First-principles data

According to DFT-r2SCAN, YPd2Au8 [C2/m] has a lattice constant a of 15.04 Å, a lattice constant b of 4.108 Å, a lattice constant c of 6.545 Å, a density of 15.94 g/cm³, a mean distance to the nearest neighbour of 2.860 Å and a β of the conventional cell of 104.7 °.
According to DFT-PBEsol, Hf substituting for Li in Li2O [Fm-3m] (1 in 32) has a lattice constant a of 4.715 Å, a mean distance from the doped site to its 4 nearest neighbours of 2.058 Å and a change in volume per atom of 9.036 %.
According to DFT-r2SCAN, Pb at the Ag position (site 2 of 2) in Ag2SbAlTe4 [I-4] (1 in 10) has a lattice constant a of 6.438 Å, a lattice constant c of 13.29 Å, a mean distance from the doped site to its 4 nearest neighbours of 3.157 Å and a change in volume per atom of 1.246 %.
At the DFT-r2SCAN level, Ti at the In position in blue gold (In2Au) (25% Ti) shows a lattice constant a of 6.429 Å, a mean distance from the doped site to its 4 nearest neighbours of 2.725 Å and a change in volume per atom of -6.272 %.
As measured, AuYbSb (P63mc) has a = 4.635, c = 7.765 Å (GaGeLi type). According to DFT-r2SCAN, AuYbSb [P63mc] has a lattice constant a of 4.669 Å, a lattice constant c of 7.653 Å, a density of 11.30 g/cm³, a mean distance to the nearest neighbour of 2.873 Å and a shortest distance between two atoms of 2.786 Å.
According to DFT-r2SCAN, Mo2Nb2TaSi10 [Fmmm] has a lattice constant a of 4.597 Å, a lattice constant b of 8.023 Å, a lattice constant c of 22.93 Å, a density of 6.592 g/cm³, a mean distance to the nearest neighbour of 2.640 Å and a shortest distance between two atoms of 2.634 Å.
At the DFT-r2SCAN level, La substituting for Sr in SrMg2Au [Cmcm] (1 in 8) shows a lattice constant a of 4.427 Å, a lattice constant b of 11.24 Å, a lattice constant c of 8.350 Å, a mean distance from the doped site to its 13 nearest neighbours of 3.511 Å and a change in volume per atom of -1.071 %.
At the DFT-r2SCAN level, Pb at the Al position (site 2 of 3) in Al3P2As [Cmc21] (1 in 36) shows a lattice constant a of 3.930 Å, a lattice constant b of 20.40 Å, a lattice constant c of 6.447 Å, a mean distance from the doped site to its 4 nearest neighbours of 2.699 Å and a change in volume per atom of 1.093 %.
At the DFT-PBEsol level, Mg at the Ag position in Zn5AgPd4 [P4/mmm] (1 in 4) shows a lattice constant a of 2.878 Å, a lattice constant c of 17.04 Å, a mean distance from the doped site to its 12 nearest neighbours of 2.840 Å and a change in volume per atom of 0.524 %.
At the DFT-r2SCAN level, Pb at the Sn position in Sn2Cd2PSb3 [C2] (1 in 8) shows a lattice constant a of 14.06 Å, a lattice constant b of 6.461 Å, a lattice constant c of 6.393 Å, a mean distance from the doped site to its 4 nearest neighbours of 2.843 Å and a change in volume per atom of 0.727 %.
According to DFT-r2SCAN, Sc6P2As3Sb [C2/m] has a lattice constant a of 16.91 Å, a lattice constant b of 3.874 Å, a lattice constant c of 7.797 Å, a density of 4.526 g/cm³, a mean distance to the nearest neighbour of 2.679 Å and a β of the conventional cell of 103.0 °.
At the DFT-r2SCAN level, Sc substituting for Ca in cubic antiperovskite Ca3GeO [Pm-3m] (1 in 24) shows a lattice constant a of 4.699 Å and a change in volume per atom of -1.065 %.
In experiments on LaOCl (P4/nmm), a = 4.119, c = 6.883 Å and the density is 5.41 g/cm³. At the DFT-PBEsol level, LaOCl [P4/nmm] shows a lattice constant a of 4.071 Å, a lattice constant c of 6.839 Å, a density of 5.578 g/cm³, a mean distance to the nearest neighbour of 2.612 Å and a mean distance from La to its 4 nearest neighbours of 2.366 Å.
According to DFT-r2SCAN, Ge at the As position in Nb3AsTe3 [P63/m] (1 in 6) has a lattice constant a of 10.50 Å, a lattice constant c of 3.584 Å, a mean distance from the doped site to its 6 nearest neighbours of 2.675 Å and a change in volume per atom of 0.146 %.
At the DFT-r2SCAN level, Mn substituting for Ag in AgAlSiSe4 [I-4] (1 in 5) shows a lattice constant a of 5.774 Å, a lattice constant c of 10.33 Å, a mean distance from the doped site to its 4 nearest neighbours of 2.535 Å and a change in volume per atom of -0.625 %.
At the DFT-r2SCAN level, Y23ScPd4Ni4 [Pm] shows a lattice constant a of 9.431 Å, a lattice constant b of 9.717 Å and a lattice constant c of 9.471 Å.
According to DFT-r2SCAN, vanadium at the Mo position in MoTiC [I41md] (1 in 10) has a lattice constant a of 4.236 Å, a lattice constant c of 8.579 Å, a mean distance from the doped site to its 3 nearest neighbours of 2.023 Å and a change in volume per atom of -0.528 %.
According to DFT-r2SCAN, Nb at the vanadium position (site 2 of 2) in MoWV2Si8 [P2/m] (1 in 4) has a lattice constant a of 6.364 Å, a lattice constant b of 3.188 Å, a lattice constant c of 8.458 Å, a mean distance from the doped site to its 10 nearest neighbours of 2.634 Å and a change in volume per atom of 2.026 %.
According to DFT-r2SCAN, Ti at the Cu position in stannite-type ZnCu2GeS4 (1 in 10) has a lattice constant a of 5.317 Å, a lattice constant c of 10.73 Å, a mean distance from the doped site to its 4 nearest neighbours of 2.391 Å and a change in volume per atom of 2.361 %.
At the DFT-r2SCAN level, In at the Hg position in ordered Hg0.5Zn0.5S [P-4m2] (1 in 8) shows a lattice constant a of 3.983 Å, a lattice constant c of 5.756 Å, a mean distance from the doped site to its 4 nearest neighbours of 2.504 Å and a change in volume per atom of 1.191 %.
At the DFT-PBEsol level, Pt3Co [Pmmm] shows a lattice constant a of 2.707 Å, a lattice constant b of 3.804 Å and a lattice constant c of 5.475 Å.
Experiment gives ZrBa2O4 (I4/mmm) a = 4.205, c = 13.587 Å (diffraction). At the DFT-r2SCAN level, K2NiF4-type ZrBa2O4 shows a lattice constant a of 4.196 Å and a lattice constant c of 13.47 Å.
At the DFT-r2SCAN level, Ag8PdZnAl2 [I4mm] (far pair) shows a lattice constant a of 5.614 Å, a lattice constant c of 24.85 Å and a shortest distance between the two Pd atoms of 5.689 Å.
At the DFT-r2SCAN level, Fe8Co7Ni [I4/mmm] shows a lattice constant a of 5.680 Å and a lattice constant c of 11.36 Å.